Computed values

GaAlN2 (#156) by PBEsol+D3 => hole effective mass mh* harmonically averaged over directions 0.678 m_e
AlH3 (R-3c), at 10 GPa by PET-OMAD-S (machine-learned potential) => V/N 6.7 Å^3/atom; vs observed: AlH3 (Pnnm) at ambient pressure: volume = 9.52 Å³/atom (293 K, diffraction)